DFT results

Formula  Symmetry  System  Functional  Calculated bandgap energy [eV]  experiment
ordered GeS<sub>0.5</sub>Se<sub>0.25</sub>Te<sub>0.25</sub>  Pm  (001) biaxial strain, ε = +2%  GW (G0W0@PBEsol)  0.60  -
La5YO9  P3m1  +2.25% shear strain between [0001] and [1-100]  GGA-PBE  3.80  -
ordered InSe<sub>0.5</sub>S<sub>0.5</sub>  Pmn2<sub>1</sub>  -  PBEsol+SOC  1.12  -
tin(IV) oxide  Pbcn  in the unit cell of PbO<sub>2</sub>  GGA-PBEsol  0.00  SnO2 (Pbcn): band gap 3.74 eV (film, optical transmission)